DFT results

wurtzite CdSe / r²SCAN+D3 / shear modulus (isotropic average) 14.4 GPa / isotropic modulus of elasticity E 39.7 GPa / ν_iso 0.377 / elastic stiffness c11 73.9 GPa / elastic stiffness c12 46.5 GPa / elastic stiffness c13 39.6 GPa [experimental value: shear modulus = 15.3 GPa, Young's modulus = 42 GPa, Poisson's ratio = 0.37, C11 = 74 GPa (hexagonal, class 6mm), C12 = 45.2 GPa, C13 = 38.9 GPa]
γ-Ge3N4 [Fd-3m] / optB86b-vdW / shear modulus (isotropic average) 163 GPa / isotropic modulus of elasticity E 393 GPa / ν_iso 0.205 / elastic stiffness c11 362 GPa / elastic stiffness c12 152 GPa / elastic stiffness c13 152 GPa [experimental value: shear modulus = 141 GPa (γ, spinel, nanoindentation)]